Calculated properties

* In6P5As in No. 8, +1% uniaxial strain along [001]: GFN1-xTB (tight binding) strain energy per atom 0.544 meV atom⁻¹, stress along the uniaxial loading direction (positive for tension) 0.662 GPa
* Ga2TeSe in No. 156, P3m1 order with 10% unlike pairs: PBEsol+D3 (remark: doubtful: it includes the strain energy of another functional's geometry) relative energy taking the P3m1 atomic ordering with 40% unlike-species pairs as zero 0.804 meV atom⁻¹
* CuRu2P2I2 in No. 216, -0.5% uniaxial strain along [111]: DFT-PBEsol mean density of states in a window of roughly ±0.4 eV centred on EF 0.441 states/eV per atom
* Bi4S3Te3 in No. 160, +1% biaxial strain in the (0001) plane, other dimensions held: PBE0 calculated bandgap energy 1.16 eV [experimental value: unstrained Bi2Te1.5S1.5 (alloy, R-3m): band gap 0.2 eV (ARPES at 10-80 K)]
* intermetallic AgAu2 in No. 71, -3% biaxial strain in the (001) plane: EAM (force field) lowest zone-center optical phonon frequency (negative if imaginary) 76.75 cm-1
* MgSiN2 in R-3m: PET-MAD-S 1.6 (machine-learned potential) E_form -1.11 eV/atom
* beta-Ge3N4 in No. 176, -1.6% uniaxial strain along [0001]: HSE06@PBE calculated direct band gap 3.296 eV
* VSi2 in Fddd: DFT-PBE atomic volume 12.8 A^3/atom [experimental value: VSi2 (P6422): volume 12.82 Å³/atom (diffraction)]
* SnSi4Ge5 in No. 119: GFN1-xTB (tight binding) atomic volume 24.0 A^3/atom
* intermetallic NiCu2Al in No. 10, -0.5% biaxial strain in the (001) plane: PET-OMat-S (machine-learned potential) atomic volume 12.0 A^3/atom
* Pb2TiSnO6 in P4mm, +1% biaxial strain in the (001) plane: MACE-MPA-0 (machine-learned potential) atomic volume 13.6 A^3/atom
* SnZr2SiO8 in No. 35: DFT-PBEsol density 5.618 g/cc, mean NN distance 1.918 Å, length of lattice vector a 6.563 Å, unit-cell parameter b 6.625 Å, c 6.217 Å, average Zr-site bond length (6 nearest neighbors) 2.090 Å